{"formula": "MgZnAl₄O₈", "sg": "F4̄3m", "case": "+2.4% biaxial strain in the (001) plane", "xc": "HSE06@PBE", "theoretical band gap [eV]": 5.92}
{"formula": "tetragonal BaO₂", "xc": "PBE+D3", "volume [Å³/atom]": 16.8, "experiment": "volume 16.52 Å³/atom (diffraction)"}
{"formula": "CSi₅", "sg": "P6̄m2", "case": "+1% biaxial strain in the (0001) plane, other dimensions held", "xc": "DFT-r2SCAN", "density of states within about 0.4 eV of the Fermi level [states/eV per atom]": 0.096, "energy relative to the unstrained cell [meV/atom]": 2.535, "mean in-plane stress, positive in tension [GPa]": 2.448}
{"formula": "MoW2", "sg": "I4/mmm", "xc": "DFT-PBEsol", "density [g/cm³]": 16.49, "mean distance to the nearest neighbour [Å]": 2.724, "lattice constant a [Å]": 3.145, "lattice constant c [Å]": 9.439, "mean distance from the Mo site to its 8 nearest neighbours [Å]": 2.724}